Simulation summary

Calculations on the Nb<sub>Re</sub> defect in Li<sub>2</sub>IrReO<sub>6</sub> (R3) (substitution level 1/4) with GGA-PBEsol yield an a-axis lattice constant of 5.069 Å, a unit-cell parameter c of 13.39 Å, a mean distance between the dopant and its 6 nearest neighbours of 1.966 Å and an atomic volume change ΔΩ/Ω<sub>0</sub> of 0.858 %.
Calculations on the Ga<sub>Al</sub> defect in Ti<sub>4</sub>AlC<sub>2</sub>As (P-6m2) (substitution level 1/4) with r²SCAN yield an a-axis lattice constant of 3.126 Å, a unit-cell parameter c of 12.85 Å, a mean distance between the dopant and its 12 nearest neighbours of 2.998 Å and an atomic volume change ΔΩ/Ω<sub>0</sub> of -0.195 %.
With r2SCAN+D3(BJ), we obtain for SrBiS<sub>2</sub>F (P4/nmm) an a-axis lattice constant of 4.028 Å, a unit-cell parameter c of 13.91 Å, a density of 5.585 g/cm³, a mean distance to the closest neighbouring atom of 2.555 Å and an average spacing between adjacent layers of 13.91 Å. When it is measured, a = 4.079, c = 13.814 Å (300 K, diffraction).
Calculations on In<sub>2</sub>SeS (P6<sub>3</sub>mc) with PBE+D3(BJ) yield an a-axis lattice constant of 3.955 Å, a unit-cell parameter c of 16.49 Å, a density of 5.065 g/cm³, a mean distance to the closest neighbouring atom of 2.598 Å and an average spacing between adjacent layers of 8.246 Å.